First-principles data

[HSE06@PBE] ClNaO3 (P21/m, No. 11): theoretical E_g (direct) = 6.866 eV
[HSE06@PBE] PbBr2 (P42/mnm), -0.5% biaxial strain in the (001) plane: theoretical E_g (direct) = 3.324 eV; vs measured: unstrained PbBr2 (Pnma): band gap = 4.1 eV (8 K, two-photon excitation spectroscopy)
[PBEsol] AlGa2N4Sc (P-42m, No. 111), under biaxial strain of +1% in the (001) plane: theoretical E_g (direct) = 2.849 eV
[PBE] Mg4ZnO5 (R-3m): theoretical E_g (direct) = 3.407 eV
[PBE0] N11Na3V6 (P4bm, No. 100), under uniaxial strain of -1% in the [100] direction: theoretical E_g (direct) = 2.795 eV
[HSE06+D3(BJ)] Cd2MgO4Zn (Amm2, No. 38), under biaxial strain of -3.6% in the (001) plane: theoretical E_g (direct) = 1.857 eV
[PBE] Ge2HfO8Si (P3, No. 143), under biaxial strain of +2.4% in the (0001) plane, other dimensions fixed: theoretical E_g (direct) = 3.393 eV
[GW (G₀W₀@PBE)] fluorite cadmium(II) fluoride (Fm-3m, No. 225), in the CaF2 lattice: theoretical E_g (direct) = 5.885 eV; vs measured: unstrained CdF2 (Fm-3m): smallest direct gap = 8.7 eV
[PBEsol] LaOF (F-43m): theoretical E_g (direct) = 4.998 eV
[PBE+D4] zinc(II) sulfide (P63/mmc, No. 194): theoretical E_g (direct) = 1.807 eV; vs measured: ZnS (sphalerite, F-43m): band gap = 3.6 eV
[HSE03] InSbSe2Te (R3m, No. 160): theoretical E_g (direct) = 1.145 eV
[PBE] AlGaIn2S6 (P-6m2, No. 187): theoretical E_g (direct) = 0.420 eV